At the PBE+U level, Bi2SbNi3O9 (No. 12) shows a formation energy of -1.36 eV/atom.
According to DFT (r2SCAN), Fe2Sn (Cmmm) (remark: doubtful: it includes the strain energy of another functional's geometry) has a formation energy of 0.47 eV/atom.
At the DFT (PBEsol) level, InScSi2O7 (No. 5) shows a formation energy of -2.78 eV/atom.
According to SevenNet-0 (machine-learned potential), BaCrSb2 (I4/mmm) has a formation energy of -0.46 eV/atom.
According to revPBE, TaTiS4 (P-6m2) (remark: doubtful: it includes the strain energy of another functional's geometry) has a formation energy of -0.99 eV/atom.
According to DFT (LDA), trirutile zinc tantalate (remark: doubtful: it includes the strain energy of another functional's geometry) has a formation energy of -2.89 eV/atom.
Measurements on Na2Te (II) find a formation enthalpy of -84 kcal/mol. According to DFT (PBE), sodium telluride (No. 194) has a formation energy of -0.86 eV/atom.
At the DFT (LDA) level, lanthanum metaphosphate (No. 20) (remark: doubtful: it includes the strain energy of another functional's geometry) shows a formation energy of -2.79 eV/atom.
As measured, TiO2 (P42/mnm) has a formation enthalpy of -943.9 kJ/mol (298 K, CODATA review of thermochemical data). At the DFT (PBE) level, TiO2(B) (C2/m) shows a formation energy of -3.03 eV/atom.
According to DFT (r2SCAN), Cu3Mn (Pmmm) (remark: not the ground state; doubtful: it includes the strain energy of another functional's geometry) has a formation energy of 0.01 eV/atom.
According to DFT (PBEsol), In3GaAsSb3 (No. 8) has a formation energy of -0.10 eV/atom.
According to DFT (PBE), gallium niobate (No. 26) has a formation energy of -2.25 eV/atom.